r2SCAN predicts that monoclinic Mg4NiO5 (space group No. 12) (spins up-up-down) has a net magnetization of 0.1 μB/atom. PBE0 predicts that Hg6S4SeTe (space group P3m1) (-1% uniaxial strain along [11-20]) (remark: doubtful) has a calculated Eg^dir of 0.791 eV. r2SCAN predicts that orthorhombic La2Cu2O5 (space group No. 55) has a ΔEf of -2.4 eV atom⁻¹. r2SCAN gives Ti2WSn (space group Cmcm) a lattice parameter a of 6.301 angstrom, a b lattice parameter of 9.486 angstrom, a c of 4.591 angstrom, a density ρ of 9.640 g/cc, an average nearest-neighbor distance of 2.739 angstrom and a minimum first-shell distance around Sn of 2.758 angstrom. r2SCAN+D3(BJ) gives triclinic C26H18Se2 (space group No. 2) (at 0.5 GPa) (remark: doubtful: two programs disagree under rVV10) a reciprocal of the direction-averaged inverse hole effective mass of 3.299 m_0. r2SCAN+D3(BJ) predicts that C10H7P3 (space group P-1) (remark: doubtful) has a reciprocal of the direction-averaged inverse hole effective mass of 2.269 m_0. r2SCANh gives orthorhombic MgGeS3 (space group No. 62) a calculated E_gap of 1.1 eV. HSE12s gives orthorhombic CoRuAg14 (space group No. 65) a net magnetization of 0.2 μB/atom. MACE-MPA-0 (machine-learned potential) predicts that orthorhombic Mn3As (space group No. 63) (remark: not the ground state) has a ΔEf of -0.2 eV atom⁻¹. HSE06 predicts that trigonal CuAlF6 (space group No. 147) (-0.8% biaxial strain in the (0001) plane) (remark: doubtful) has a largest atomic spin magnetic moment of 1.233 Bohr magnetons. MACE-MPA-0 (machine-learned potential) predicts that DyPtSb (space group I-4m2) (at 6 GPa) has a V/N of 23 A^3/atom. r2SCAN gives cubic PdTe2 (space group No. 205) (at 4 GPa) an optical reflectivity at a wavelength of 589 nm of 59.54 %, a refractive index n (λ = 589 nm) of 2.460, an Im(ñ) at 589 nm of 3.514 and an Im(ñ) at 193 nm of 1.561. WC predicts that trigonal Ga2AlAs2P (space group No. 156) has a V/N of 22 A^3/atom. SevenNet-l3i5+D3(BJ) (machine-learned potential) predicts that Sr2AgO2I (space group R-3m) has a V/N of 25 A^3/atom. HSE06 predicts that LiNbO3-type ZnTiO3 (space group No. 161) has a lattice parameter a of 5.087 angstrom, a c of 13.74 angstrom, a density ρ of 5.217 g/cc, an average nearest-neighbor distance of 1.887 angstrom, a minimum first-shell distance around Ti of 1.853 angstrom and a maximum first-shell Ti–neighbour separation r_max of 1.853 angstrom. When it is measured, a = 5.095, c = 13.718 Å (LiNbO3 type). When ZnTiO3 (R-3) is measured, the density is 5.16 g/cm³. DD-r2SCANH predicts that trigonal Ca2ZnO3 (space group No. 164) has a calculated Eg^dir of 5.947 eV. r2SCAN gives orthorhombic FeAl (space group No. 62) a net magnetization of 1.2 μB/atom. PET-OMAD-S (machine-learned potential) gives orthorhombic LaY3Si4 (space group No. 38) (Amm2 order with 50% unlike pairs) a V/N of 22 A^3/atom. HSE06+D3(BJ) gives 1T-PtS2 (space group P-3m1) a calculated Eg^dir of 1.599 eV. PBEsol gives tetragonal UNi2P2 (space group No. 129) (remark: without LO-TO splitting) a top zone-centre optical mode of 393 cm⁻¹. r2SCAN predicts that In4GeS3 (space group I4/mmm) (at 2 GPa) has a V/N of 22 A^3/atom. r2SCAN predicts that Ta2TiSi2C5 (space group P3m1) (P3m1 order with 10% unlike pairs) has a V/N of 12 A^3/atom. MS0 gives Mg3SSe2 (space group Immm) an absorption edge at α = 10 μm⁻¹ of 4.558 eV, an optical reflectivity at a wavelength of 589 nm of 17.77 %, a refractive index n (λ = 589 nm) of 2.458, an Im(ñ) at 589 nm of 0.000, a refractive index n (λ = 193 nm) of 3.049 and an Im(ñ) at 193 nm of 2.478. PBEsol+D3 predicts that trigonal SnP2O6F2 (space group No. 147) (remark: doubtful: it includes the strain energy of another functional's geometry) has a ΔEf of -2.2 eV atom⁻¹. PBEsol gives rhombohedral Ba3Sc4O9 (space group No. 148) a density ρ of 5.388 g/cc, an average nearest-neighbor distance of 2.185 angstrom, a lattice parameter a of 5.757 angstrom, a c of 23.70 angstrom and a first-shell ⟨d⟩ at the Ba site of 2.740 angstrom. r2SCAN+rVV10 predicts that triclinic SrCaSnGeSe4 (space group No. 1) has a ΔEf of -1.3 eV atom⁻¹. HSE06 gives monoclinic Nb2Mo5W5 (space group No. 13) (-0.5% biaxial strain in the (001) plane) a calculated E_gap of 0.0 eV. rigid-ion Morse (force field) predicts that monoclinic MgZnO2 (space group No. 6) has a V/N of 12 A^3/atom. PBEsol gives tetragonal CuGa2SbS2 (space group No. 119) a ΔEf of -0.3 eV atom⁻¹. r2SCAN predicts that monoclinic Ir2Ga5 (space group No. 15) has a D(E) averaged from about 0.4 eV below to about 0.4 eV above EF of 0.167 states/eV per atom. r2SCAN gives Pd3Si4 (space group C2/m) a D(E) averaged from about 0.2 eV below to about 0.2 eV above EF of 0.306 states/eV per atom. PET-MAD-S 1.6 (machine-learned potential) gives CuAu-type NbIr (-2.4% biaxial strain in the (100) plane) a V/N of 16 A^3/atom. Experimentally, unstrained NbIr (P4/mmm) has a volume of 15.67 Å³/atom (diffraction).